DFT results

## IrSb₂ (No. 14), (010) slab, 9.8-Å-thick slab
HSE06 results
computed band gap: 0.00 eV
experiment: bulk IrSb2 (P21/c): band gap 0.98 eV (polycrystal, from high-temperature transport measurements)

## CaZnGa₃ (No. 107), (100) slab, 6.2-Å-thick slab
HSE06 results
computed band gap: 0.00 eV

## Mg₃MnO₄ (No. 139), (100) slab, 4.3-Å-thick slab
HSE06 results
remark: not the ground state
computed band gap: 2.11 eV

## NaAlSe₂ (No. 12)
HISS results
computed band gap: 4.04 eV

## SrMn₂F₆ (No. 162), (101̄1) slab, 3.5-Å-thick slab
optB88-vdW results
computed band gap: 2.20 eV

## PtPd₂Al (No. 140), (101) slab, 4.4-Å-thick slab
mBEEF results
computed band gap: 0.00 eV

## Ca₆Cu₆AsP₃Sb₂ (No. 174)
PBEsol results
computed band gap: 0.00 eV

## ScPdAuZn (No. 216), (110) slab, 6.8-Å-thick slab
HISS+SOC results
computed band gap: 0.00 eV

## CoPt3 (Pmmm), (110) surface, 4.4 Å film
HSE06 results
computed band gap: 0.00 eV

## Pt₂ZnGa₂, (100)-oriented slab, ca. 14 Å thick, in the ordered crystal's own setting, outermost Ga sites occupied by In
HSE06 results
computed band gap: 0.00 eV

## Ca₃N₂ (No. 12)
HSE06 results
computed band gap: 2.42 eV
experiment: Ca3N2 (α, anti-bixbyite, Ia-3): band gap 1.55 eV

## HfPt₂S₃Se₃ (No. 8), ultrathin sheet, 2-layer slab
vdW-DF-C09 results
computed band gap: 0.50 eV

## Nb₂RuSi₂ (No. 127), (100) slab, 9.1-Å-thick slab
HISS results
computed band gap: 0.00 eV

## Mn₃Sn, (101̄0)-oriented slab, roughly 9 Å in thickness, outermost Sn sites occupied by Ge
HSEsol results
computed band gap: 0.00 eV

## Pb₄SnS₄Se (No. 8), (010) slab, 4.2-Å-thick slab
PBEsol results
computed band gap: 1.53 eV

## BaI₂O₆ (No. 15), (010) slab, 7.9-Å-thick slab
HSE06 results
computed band gap: 5.03 eV

## GaAl₂PSb₂ (No. 8), (010) slab, 6.3-Å-thick slab
HSE06 results
computed band gap: 0.69 eV

## Ca₂SF₂ (No. 164), (101̄1) slab, 9.0-Å-thick slab
r2SCAN results
computed band gap: 1.48 eV

## VCo8 (I4/mmm)
r2SCAN results
remark: doubtful
computed band gap: 0.00 eV

## Cs₂UO₄ (No. 139), (100) slab, 4.4-Å-thick slab
HSE06 results
computed band gap: 3.62 eV

## W₂AlGe₃ (No. 38)
r2SCAN+SOC results
computed band gap: 0.00 eV

## NbGeTe₄ (No. 36), ultrathin sheet, 1L
r2SCAN results
computed band gap: 0.00 eV

## Ag₂ZnSnO₄ (No. 7)
WC results
remark: doubtful: the gap is so narrow that the bands may be crossed or inverted
computed band gap: 0.08 eV

## Ba2SiGeN4 (I-4)
HSE06 results
computed band gap: 3.57 eV

## AuAl (No. 129)
rMS-RPBEl results
computed band gap: 0.00 eV
experiment: AuAl (monoclinic B31, P21/m): band gap 0 eV (metallic, no gap)

## YPd₆Zn₅, (010)-oriented slab, ~12 Å slab cut parallel to {110} of the tetragonal parent structure, with Pt occupying the outermost Pd sites
HSE06 results
computed band gap: 0.00 eV

## ZnPo (No. 216)
r2SCAN+D3(BJ)-ATM+SOC results
computed band gap: 0.00 eV

## Ir4As4Te3Se (R3)
HSE06 results
computed band gap: 1.58 eV

## LaTaN2O (Pmc21), (110) surface, 9.9 Å film
r2SCAN results
computed band gap: 2.16 eV
experiment: bulk LaTaN2O (perovskite): optical gap 2.0 eV (powder, 298 K, diffuse reflectance onset)

## MgTaN₂ (No. 141)
rev-vdW-DF2 results
computed band gap: 0.00 eV

## Ge₆SiC (No. 8), (010) slab, 3.8-Å-thick slab
HISS results
computed band gap: 1.22 eV

## Rb2TeO2F4 (I4/m), (101) surface, 5.1 Å film
HSE06 results
computed band gap: 5.52 eV